First-principles data

fluorite-type CoSi2 (Fm-3m) was studied in PBE, where its density of states N(E) averaged over approximately EF ± 0.2 eV equals 0.350 states/eV per atom, its average band velocity magnitude at EF equals 7.388 10⁵ m/s, its intraband plasma frequency ωp (isotropic average) equals 6.337 eV and its directionally averaged resistivity–mean free path product equals 9.340 10⁻¹⁶ Ω m². Measurements on it find a plasma energy of 5.8 eV (optical). Within optB88-vdW, PtSSe (P-6m2) is found to have a density of states N(E) averaged over approximately EF ± 0.2 eV of 0.656 states/eV per atom. CoTi (R-3m) was studied in LAK, where its density of states N(E) averaged over approximately EF ± 0.2 eV equals 0.966 states/eV per atom and its average band velocity magnitude at EF equals 3.759 10⁵ m/s. Within PBE, Li2Pb (Fd-3m) is found to have a density of states N(E) averaged over approximately EF ± 0.2 eV of 0.450 states/eV per atom. Within TPSS, Cl3HgK (Pm-3m) (2 GPa) is found to have a density of states N(E) averaged over approximately EF ± 0.2 eV of 0.063 states/eV per atom. CaMnSi (P4/nmm) was studied in PBEsol, where its density of states N(E) averaged over approximately EF ± 0.2 eV equals 0.733 states/eV per atom, its spin polarization near the Fermi level equals -1.46 % and its highest spin magnetic moment among all atomic sites equals 1.895 Bohr magnetons. Measurements on CaMnSi (P4/nmm) find an ordered moment of 3.27 μB (powder, for Mn, neutron diffraction). Within PBEsol, Mo2N (R-3m) (+3.38% [0001]/[1-100] shear strain) is found to have a density of states N(E) averaged over approximately EF ± 0.2 eV of 0.561 states/eV per atom, an average band velocity magnitude at EF of 4.141 10⁵ m/s, an energy relative to the unstrained structure of 4.587 meV per atom and a shear stress of 3.773 GPa. Within PBE, GeHfSiTi (Pmm2) is found to have a density of states N(E) averaged over approximately EF ± 0.2 eV of 0.465 states/eV per atom. Within r2SCAN, Al2MoW (C2/m) (ε_biax = +2% in the (001) plane) is found to have a density of states N(E) averaged over approximately EF ± 0.2 eV of 0.473 states/eV per atom, an average band velocity magnitude at EF of 6.551 10⁵ m/s, an energy relative to the unstrained structure of 13.93 meV per atom and a mean in-plane stress σ∥ (positive = tensile) of 7.224 GPa. Al4CoFe2Rh (P4/mmm) was studied in RPBE (remark: doubtful), where its density of states N(E) averaged over approximately EF ± 0.2 eV equals 0.643 states/eV per atom. rock-salt LaAs (Fm-3m) (at 4 GPa) was studied in WC (remark: doubtful), where its density of states N(E) averaged over approximately EF ± 0.2 eV equals 0.128 states/eV per atom. MoN2W (P-3m1) was studied in revTPSS, where its density of states N(E) averaged over approximately EF ± 0.2 eV equals 0.427 states/eV per atom and its average band velocity magnitude at EF equals 7.482 10⁵ m/s. Within PBE, cubic MoO3Sr is found to have a density of states N(E) averaged over approximately EF ± 0.2 eV of 0.356 states/eV per atom. NbP2V (Imm2) (-4.5% biaxial (001) strain at constant perpendicular cell length) was studied in PBEsol, where its density of states N(E) averaged over approximately EF ± 0.2 eV equals 0.261 states/eV per atom and its average band velocity magnitude at EF equals 2.862 10⁵ m/s. Bh CoPt (P-6m2) was studied in PBEsol, where its density of states N(E) averaged over approximately EF ± 0.2 eV equals 0.993 states/eV per atom, its average band velocity magnitude at EF equals 3.667 10⁵ m/s, its spin polarization near the Fermi level equals -64.10 % and its highest spin magnetic moment among all atomic sites equals 1.893 Bohr magnetons. Measurements on CoPt (P4/mmm) find an ordered moment of 1.7 μB (powder, for Co, neutron diffraction). Within WC, Co4NiPd3 (Amm2) (ε_biax = -1% in the (001) plane) is found to have a density of states N(E) averaged over approximately EF ± 0.2 eV of 0.989 states/eV per atom, a spin polarization near the Fermi level of -71.13 % and a highest spin magnetic moment among all atomic sites of 1.816 Bohr magnetons. fcc Au was studied in LAK, where its density of states N(E) averaged over approximately EF ± 0.2 eV equals 0.279 states/eV per atom, its average band velocity magnitude at EF equals 14.31 10⁵ m/s, its arithmetic mean of the Voigt and Reuss shear moduli equals 11.69 GPa, its VRH Young's modulus equals 33.76 GPa, its second-order elastic constant C11 equals 110.2 GPa and its second-order elastic constant C12 equals 95.73 GPa. Experimentally, it has a shear modulus of 27 GPa, a Young's modulus of 80 GPa (fcc, 298 K), a C11 of 192.44 GPa (single crystal, 296.5 K) and a C12 of 157 GPa (fcc, single crystal, 298 K). Within LAK, epsilon-NTa (P-62m) is found to have a density of states N(E) averaged over approximately EF ± 0.2 eV of 0.074 states/eV per atom. MoS2Se2V (P-6m2) (ε_biax = +0.8% in the (0001) plane) was studied in PBE+D3(BJ), where its density of states N(E) averaged over approximately EF ± 0.2 eV equals 0.224 states/eV per atom, its spin polarization near the Fermi level equals -12.87 %, its highest spin magnetic moment among all atomic sites equals 0.820 Bohr magnetons, its energy relative to the unstrained structure equals 1.486 meV per atom and its mean in-plane stress σ∥ (positive = tensile) equals 1.722 GPa. Within PBE+D3(BJ), CuO2Sn (P4mm) (remark: doubtful: it relaxed to a cell whose proportions differ from the given one's by over 8%) is found to have a density of states N(E) averaged over approximately EF ± 0.2 eV of 0.440 states/eV per atom and an average band velocity magnitude at EF of 3.328 10⁵ m/s. VRuO4 (Cmmm) (-1% biaxial strain in the (001) plane) was studied in PBEsol, where its density of states N(E) averaged over approximately EF ± 0.2 eV equals 0.620 states/eV per atom, its energy relative to the unstrained structure equals 2.866 meV per atom and its mean in-plane stress σ∥ (positive = tensile) equals -4.171 GPa. AlCMoTi (P-6m2) was studied in PBEsol, where its density of states N(E) averaged over approximately EF ± 0.2 eV equals 0.511 states/eV per atom. Within LDA, HfPtTe4 (P2/m) is found to have a density of states N(E) averaged over approximately EF ± 0.2 eV of 0.425 states/eV per atom. Within r2SCAN+rVV10, Mo3Ta2W (Amm2) is found to have a density of states N(E) averaged over approximately EF ± 0.2 eV of 0.478 states/eV per atom. Bi2LiNaO6 (Cmmm) was studied in PBE (remark: doubtful), where its density of states N(E) averaged over approximately EF ± 0.2 eV equals 0.097 states/eV per atom. Within r2SCAN, BiNbSe4 (Cmmm) (remark: doubtful) is found to have a density of states N(E) averaged over approximately EF ± 0.2 eV of 0.215 states/eV per atom. Within PBEsol, KLaNbRuO6 (F-43m) (-1.5% uniaxial strain along [111]) (remark: doubtful) is found to have a density of states N(E) averaged over approximately EF ± 0.2 eV of 0.393 states/eV per atom, a spin polarization near the Fermi level of -25.51 % and a highest spin magnetic moment among all atomic sites of 0.451 Bohr magnetons. Within SCAN, C3NZr4 (R-3m) is found to have a density of states N(E) averaged over approximately EF ± 0.2 eV of 0.154 states/eV per atom. MoN2Zr (P-3m1) (ε_biax = +3% in the (11-20) plane) was studied in r2SCAN+D3(BJ), where its density of states N(E) averaged over approximately EF ± 0.2 eV equals 0.285 states/eV per atom, its energy relative to the unstrained structure equals 36.94 meV per atom and its mean in-plane stress σ∥ (positive = tensile) equals 17.53 GPa. Within PBE, gamma-Nb4N3 (I4/mmm) (+1.5% biaxial strain in the (110) plane) is found to have a density of states N(E) averaged over approximately EF ± 0.2 eV of 0.420 states/eV per atom, an energy relative to the unstrained structure of 8.216 meV per atom and a mean in-plane stress σ∥ (positive = tensile) of 7.227 GPa. PbCdSe2 (P4/mmm) was studied in rVV10, where its density of states N(E) averaged over approximately EF ± 0.2 eV equals 0.178 states/eV per atom and its average band velocity magnitude at EF equals 5.937 10⁵ m/s. AgNi4Zn5 (P4/mmm) (ε_[110] = -0.75%, uniaxial) was studied in PBE, where its density of states N(E) averaged over approximately EF ± 0.2 eV equals 0.335 states/eV per atom, its energy relative to the unstrained structure equals 0.203 meV per atom and its uniaxial stress (tension positive) equals -0.743 GPa.